{"formula": "Ba2YFe3O8", "sg": "P4/mmm", "xc": "BEEF-vdW", "magnetic moment [μB/atom]": 0.92}
{"formula": "TiAl2", "sg": "I41/amd", "xc": "LDA", "density of electronic states g(E) within roughly 0.4 eV on either side of the Fermi level [states/eV per atom]": 0.461}
{"formula": "ZrGeO4", "sg": "P4/nbm", "xc": "rev-vdW-DF2", "volume [A^3/atom]": 10.4, "lab value": "ZrGeO4 (I41/a): volume 10.41 Å³/atom (diffraction)"}
{"formula": "Ti3Co2NiSi3", "sg": "Cm", "case": "(001) in-plane biaxial strain of -0.75%", "xc": "SevenNet-0 (machine-learned potential)", "E(ε) − E(0) [meV per atom]": 0.829, "mean biaxial stress (tension positive) [GPa]": -1.206}
{"formula": "Ga2STe2", "sg": "Imm2", "xc": "DSH", "theoretical direct gap Eg,dir [eV]": 2.681}
{"formula": "ordered InP0.6Sb0.4", "sg": "Imm2", "case": "(001) in-plane biaxial strain of +4.5%", "xc": "PET-MAD-S 1.6 (machine-learned potential)", "E(ε) − E(0) [meV per atom]": 23.81, "mean biaxial stress (tension positive) [GPa]": 2.815}
{"formula": "CrPd5Cu2", "sg": "I4/mmm", "xc": "r²SCAN", "remark": "not the ground state", "S-wave velocity of the polycrystalline material [km s⁻¹]": 2.273, "θD from the mean sound velocity [K]": 315.9}
{"formula": "YTi2Ge4", "sg": "Immm", "xc": "HISS+SOC", "density of electronic states g(E) within roughly 0.2 eV on either side of the Fermi level [states/eV per atom]": 0.360}
{"formula": "ZnSnGePAs", "sg": "P1", "xc": "r²SCAN", "volume [A^3/atom]": 22.0}
{"formula": "InNiGaF6", "sg": "P312", "xc": "HSE", "volume [A^3/atom]": 16.2}
{"formula": "AgAlSe2", "sg": "Amm2", "xc": "AM05", "remark": "doubtful: it includes the strain energy of another functional's geometry", "energy relative to the I-42d ordering [meV per atom]": 148.1}
{"formula": "GeH4", "sg": "C2/c", "case": "pressure: 2 GPa", "xc": "r2SCAN+rVV10", "CBM effective mass [m_e]": 0.48}
{"formula": "Zr2PdNiCu2In2", "sg": "P-4m2", "xc": "HSE", "remark": "doubtful: it includes the strain energy of another functional's geometry", "E_form [eV per atom]": -0.52}
{"formula": "In2Al2STe3", "sg": "P3m1", "case": "(0001) in-plane biaxial strain of +2%", "xc": "MACE-MPA-0+D3(BJ) (machine-learned potential)", "volume [A^3/atom]": 31.6}
{"formula": "NbRhCu4", "sg": "F-43m", "xc": "r²SCAN", "volume [A^3/atom]": 12.7}
{"formula": "MgPb4SSe4", "sg": "I4/m", "case": "(001) in-plane biaxial strain of +1%", "xc": "HSE", "cell parameter a [Å]": 9.548, "lattice constant c [Å]": 6.077, "density [g/cm³]": 7.201, "mean nearest-neighbour distance [Å]": 2.842, "smallest first-neighbour distance of sulfur [Å]": 2.926, "d_max from S to its first coordination shell [Å]": 3.038}
{"formula": "Rh3Ni4", "sg": "C2/m", "xc": "PBEsol+SOC", "density of electronic states g(E) within roughly 0.2 eV on either side of the Fermi level [states/eV per atom]": 1.873}
{"formula": "Gd2Pd6In", "sg": "P-3m1", "xc": "LDA+U", "remark": "doubtful", "density of electronic states g(E) within roughly 0.2 eV on either side of the Fermi level [states/eV per atom]": 0.364}
{"formula": "K2AgRhCl6", "sg": "Fm-3m", "xc": "GGA-PBEsol", "theoretical energy band gap [eV]": 0.47}
{"formula": "TaCu", "sg": "R-3m", "xc": "AM05", "R at 589 nm [%]": 68.98, "real part of the complex refractive index at 589 nm": 2.909, "Im(ñ) at 589 nm": 4.715, "real part of the complex refractive index at 193 nm": 1.298, "Im(ñ) at 193 nm": 2.262}
{"formula": "Sr2AlNbO6", "sg": "P4/mmm", "case": "P4/mmm order with 33% unlike pairs", "xc": "r²SCAN", "energy relative to the Fm-3m ordering [meV per atom]": 61.48}
{"formula": "In2TiF6", "sg": "P-3m1", "case": "under uniaxial strain of +0.8% in the [1-100] direction", "xc": "GGA-PBEsol", "volume [A^3/atom]": 15.8}
{"formula": "Ag2SiS3", "sg": "P21/c", "case": "(001) in-plane biaxial strain of +2%", "xc": "r²SCAN", "CBM effective mass [m_e]": 0.26}
{"formula": "PbRhF6", "sg": "R-3m", "xc": "HSE", "maximum atom-resolved spin moment [μ_B]": 0.749}
{"formula": "Ag2ZnSnSTe3", "sg": "Cm", "xc": "GGA-PBEsol", "cell parameter a [Å]": 8.453, "lattice constant b [Å]": 8.668, "lattice constant c [Å]": 7.537, "density [g/cm³]": 5.896, "mean nearest-neighbour distance [Å]": 2.516, "angle between the a and c axes of the conventional cell [°]": 123.8}
{"formula": "CsRbLa2O4", "sg": "P-6m2", "case": "-3% uniaxial strain along [1-100], other dimensions held", "xc": "r²SCAN", "theoretical direct gap Eg,dir [eV]": 3.491}
{"formula": "CaAgO2", "sg": "P4/mmm", "xc": "GGA-PBEsol", "theoretical energy band gap [eV]": 0.00}
{"formula": "BeSe", "sg": "P63/mmc", "xc": "GW (G0W0 from r2SCAN)", "theoretical energy band gap [eV]": 1.06, "lab value": "BeSe (F-43m): band gap 4.0 eV"}
{"formula": "ZrMnO4", "sg": "P21/c", "case": "pressure: 6 GPa", "xc": "LAK", "theoretical direct gap Eg,dir [eV]": 1.475}
{"formula": "Nb3Ru4Ni", "sg": "I4/mmm", "xc": "HSE", "density of electronic states g(E) within roughly 0.2 eV on either side of the Fermi level [states/eV per atom]": 0.179, "spin polarization around the Fermi energy [%]": 11.80, "maximum atom-resolved spin moment [μ_B]": 0.980}
{"formula": "CsAuBr2", "sg": "P4/nmm", "xc": "GGA-PBEsol", "E_form [eV per atom]": -0.96}
{"formula": "PtMn", "sg": "P4/mmm", "case": "(100) in-plane biaxial strain of +2%", "xc": "r²SCAN", "remark": "doubtful: the run may have ended in a false, metastable or unconverged electronic or spin state", "density of electronic states g(E) within roughly 0.4 eV on either side of the Fermi level [states/eV per atom]": 0.349}